Simulation summary

Y2Rh5B2 (Pbam) by r2SCAN -> density 8.64 g/cm³, energy above competing phases 12 meV/atom, cohesive energy 6.12 eV/atom, states at Fermi level 0.32 per eV per atom
Ac2CoMnO6 (C2/m) by r²SCAN+U -> volume 12.3 Å³/atom
TlMnZrF7 (Cmcm, No. 63) by r²SCAN+U -> density 5.29 g/cm³, energy above competing phases -7 meV/atom
Ra2PbSn2S5 (P-1, No. 2) by HSE06 -> computed least direct gap 2.11 eV
LuW5B4 (Pmmn, No. 59), spin polarisation off by r2SCAN -> density 15.68 g/cm³, cohesive energy 7.28 eV/atom, states at Fermi level 0.25 per eV per atom
elpasolite Cs2NaScF6 (Fm-3m) by r²SCAN, Reuss's bound at 300 K -> Reuss bulk modulus at 300 K by r2SCAN 35 GPa
Zr2N2S (P-3m1, No. 164) by HSE06 -> computed band gap 1.42 eV; vs observed: Zr2N2S (P63/mmc): optical gap 2.9 eV (film, nanostructure, 99 nm, ellipsometry)
Bi3O3SF (Cmc21) by r²SCAN+rVV10 -> density 9.21 g/cm³, cohesive energy 3.94 eV/atom
MnCr2O8 (P-1), element: Li by r²SCAN+U -> mean binding energy of Li in the voids 4.55 eV per atom, mean voltage on filling with Li 4.55 V, swelling on filling with Li -4.5 %, energy above rivals once filled with Li 19 meV per atom, mean voltage of filling it with Li 4.55 V
KAuI2 (Pnma, No. 62) by HSE06 -> computed least direct gap 3.84 eV
RbI2Cl (P213, No. 198) by r²SCAN+rVV10 -> volume 39.3 Å³/atom
KMnF4 (R-3, No. 148) by PBE -> computed least direct gap 1.73 eV
ScB2 (Fd-3m, No. 227) by r2SCAN -> net magnetic moment 0.00 μB/atom
Pb2SnF6 (Cmcm) by PBE -> volume 18.9 Å³/atom
Pb2Cl3F (Fmm2, No. 42) by HSE06 -> net magnetic moment 0.00 μB/atom
NiCl2 (P63mc, No. 186) by r²SCAN+U (remark: the magnetic order is undecided) -> largest atomic moment 1.67 μB, magnetisation 0.00 T, lead of parallel spins over the best other order 0.0 meV per magnetic atom; vs observed: NiCl2 (R-3m): ordered moment 2.11 μB (for Ni)